DFT results

Co₂FeNi₃(100) (C2/m, no. 12) (6.0 Å thick film) was studied in PET-OMat-S (machine-learned potential), where its surface energy equals 2.1 J/m^2.

Within GGA-PBEsol, Au (gold) is found to have a N(E) within ~0.4 eV of EF of 0.320 states/eV per atom, a Hill-averaged shear modulus GH of 24.53 GPa, an E_VRH of 70.32 GPa, a c11 of 194.1 GPa, a c12 of 167.0 GPa and a c44 of 36.45 GPa. When Au (Fm-3m) is measured, the shear modulus is 27 GPa (polycrystal, pure, annealed), the Young's modulus is 80 GPa (fcc, 298 K), the C11 is 186 GPa (fcc), the C12 is 157 GPa (fcc, single crystal, 298 K) and the C44 is 42 GPa (fcc).

AgIrSi₂ (Pmn2₁, no. 31) was studied in PET-OMAD-S (machine-learned potential), where its Hill-averaged shear modulus GH equals 59.96 GPa and its E_VRH equals 160.7 GPa.

Within r²SCAN+rVV10, neutral V_{O} in corundum-type gallium(III) oxide (O-rich environment, 40 atoms per supercell) (remark: doubtful: it includes the strain energy of another functional's geometry) is found to have a ΔEf of 5.4 eV.

Within optB88-vdW, Mn2Fe3 (Fmmm) is found to have a net magnetization of 1.6 μB per atom.

Within GGA-PBEsol, chalcopyrite copper aluminum diselenide(110) (5.9 Å thick film) is found to have a mean NN distance of 2.358 Å, a z_max − z_min of the slab's atomic positions of 4.580 Å and a closest atom–atom distance of 2.324 Å.

The (11-20) surface of NiAgIn3 (P3m1) (9.3 Å film) was studied in r²SCAN+rVV10 (remark: doubtful), where its N(E) within ~0.2 eV of EF equals 0.437 states/eV per atom.

Ti_{Sc} in Ga₂Ge₂ScZr (C2, no. 5) (1 in every 6 substituted) was studied in r2SCAN meta-GGA, where its a-axis lattice constant equals 3.867 Å, its unit-cell parameter b equals 13.91 Å, its c-axis length equals 3.951 Å, its mean dopant–neighbour distance over the 12 closest atoms equals 2.927 Å and its volume change per atom equals -0.907 %.

Within r2SCAN meta-GGA, hcp nickel(0001) (16.1 Å thick film) (remark: doubtful: the cells may be in different spin or electronic states, so their differences needn't come from the stated change) is found to have a N(E) within ~0.2 eV of EF of 1.490 states/eV per atom, a spin polarization near the Fermi level of -80.81 % and a maximum spin magnetic moment on a single atom of 0.813 μB.

Within GGA-PBEsol, AlAs₂BIn₂Sb₂ (Amm2, no. 38) is found to have an enthalpy of formation of 0.1 eV atom⁻¹.

C₇Si₅ (P1, no. 1) was studied in PET-MAD-S 1.6 (machine-learned potential), where its K0 equals 200 GPa.

Within rev-vdW-DF2, Ge₃SSeTe(010) (Cm, no. 8) (4.0 Å thick film) (remark: doubtful: it includes the strain energy of another functional's geometry) is found to have a surface energy of 0.4 J/m^2.

Neutral Ta_{Nb} (site 1 of 2) in C₃Nb₄Ta₂ (C2/m, no. 12) (vs. pure elements, 27 atoms/cell) was studied in GGA-PBEsol, where its ΔEf equals -0.1 eV.

The (010) surface of HfZrSi2 (Pmc21) (10.6 Å film) was studied in GGA-PBEsol, where its N(E) within ~0.2 eV of EF equals 0.652 states/eV per atom.

Within PET-OMAD-S (machine-learned potential), Mo₂W(010) (Cmmm, no. 65) (13.2 Å thick film) is found to have a surface energy of 3.2 J/m^2.

Within GGA-PBEsol, Al₂GaInP₄ (Pm, no. 6) is found to have an enthalpy of formation of -0.4 eV atom⁻¹.

A sheet of YCl (yttrium monochloride) (R3̄m, no. 166) (3 ML) was studied in DFT-LDA, where its Fermi-level density of states equals 1.955 states/eV per atom.

GeSi₅W₃ (Cm, no. 8) was studied in GGA-PBEsol, where its N(E) within ~0.4 eV of EF equals 0.152 states/eV per atom.

Within GGA-PBE, neutral V_{Al} (site 3 of 3) in Al₃GaN₂P₂ (Pm, no. 6) (simulation box of 32 atoms) (remark: doubtful: the moment doesn't fit the electron count, so bands are partly filled on this k-mesh) is found to have a net spin magnetic moment per cell of 1.332 μB and a maximum spin magnetic moment on a single atom of 0.192 μB.

L12 FeNi₃ was studied in EAM (force field), where its mean atomic volume equals 10 A^3/atom. When it is measured, the volume is 11.14 Å³/atom (diffraction).

Sr2HfZrO6 (I4/m) was studied in r2SCAN meta-GGA, where its directional harmonic mean hole mass ⟨1/mh*⟩⁻¹ equals 2.314 mₑ.

α-PbO2-type germania was studied in GGA-PBEsol, where its static εr equals 14. In experiments on GeO2 (P42/mnm), the static permittivity is 14.5 (single crystal, in the basal plane, infrared reflectance).

orthorhombic platinum silicide(010) (3.6 Å thick film) was studied in GGA-PBE, where its surface energy equals 1.1 J/m^2.

CrHfN₃Ti(010) (Imm2, no. 44) (6.5 Å thick film) was studied in r2SCAN meta-GGA, where its mean NN distance equals 2.099 Å, its z_max − z_min of the slab's atomic positions equals 4.454 Å and its closest atom–atom distance equals 2.018 Å.